Calculated properties

* ordered Hg0.5Cd0.5S0.5Te0.5 [No. 115]: PBE+D3(BJ) volume 30 Å³ per atom
* ordered Mg0.5Zn0.5Te [No. 156], (0001)-plane biaxial strain: +0.8%: PBE+D3(BJ) volume 31 Å³ per atom
* Ga5N2As3 [No. 5], (100)-plane biaxial strain: -1%: PET-OMat-S (machine-learned potential) volume 18 Å³ per atom
* Sn4ZnSe5 [I4/mmm]: LDA volume 24 Å³ per atom
* Al2YSi2 [No. 164]: GGA-PBEsol volume 20 Å³ per atom [experiment: volume = 20.06 Å³/atom (diffraction)]
* TiNbN2 [P4/mmm], +1.6% uniaxial strain along [001]: MACE-MPA-0 (machine-learned potential) volume 10 Å³ per atom
* Ru2BiRbO6 [No. 123]: GGA-PBE volume 13 Å³ per atom
* AlGaO3 [No. 161], uniaxially strained by -1% along [1-100]: GGA-PBEsol volume 9 Å³ per atom
* Cu2BaO2 [I41/amd]: GGA-PBEsol volume 16 Å³ per atom [experiment: volume = 16.48 Å³/atom (diffraction)]
* alpha-cristobalite SiO2: r²SCAN+SOC volume 14 Å³ per atom [experiment: volume = 14.27 Å³/atom (diffraction)]
* ordered Cd0.75Zn0.25Te0.5Se0.5 [No. 35], uniaxially strained by +0.75% along [010]: LDA volume 29 Å³ per atom
* NaCl-type BaS: r²SCAN volume 33 Å³ per atom [experiment: volume = 32.58 Å³/atom (diffraction)]
* Li2CuAlAs2 [R3m], at 10 GPa: GGA-PBE volume 15 Å³ per atom
* Al2CuNi2Ir [No. 115]: revPBE volume 16 Å³ per atom
* simple cubic Sn: GGA-PBEsol volume 28 Å³ per atom [experiment: Sn (I41/amd): volume = 27.05 Å³/atom (diffraction)]
* GaAl3As4 [Cc]: GGA-PBEsol volume 23 Å³ per atom
* In2CuO4 [No. 227]: GGA-PBEsol volume 13 Å³ per atom [experiment: In2CuO4 (I4/mmm): volume = 13.51 Å³/atom (diffraction)]
* PtFeMn [No. 42]: GGA-PBE volume 13 Å³ per atom
* ZrSe2 [P21/c]: GFN1-xTB (tight binding) volume 23 Å³ per atom
* TaLi2AsO6 [No. 146]: MACE-MPA-0 (machine-learned potential) volume 10 Å³ per atom
* MnCaOS [No. 47]: MACE-MPA-0 (machine-learned potential) volume 19 Å³ per atom
* ZnGaAlO4 [No. 160], uniaxially strained by -3% along [11-20]: PET-OMat-S (machine-learned potential) volume 11 Å³ per atom
* SrPbNbTiO6 [I-4]: SevenNet-l3i5 (machine-learned potential) volume 13 Å³ per atom
* BiSbSe3 [Pnma], -2% uniaxial strain along [010]: LDA volume 26 Å³ per atom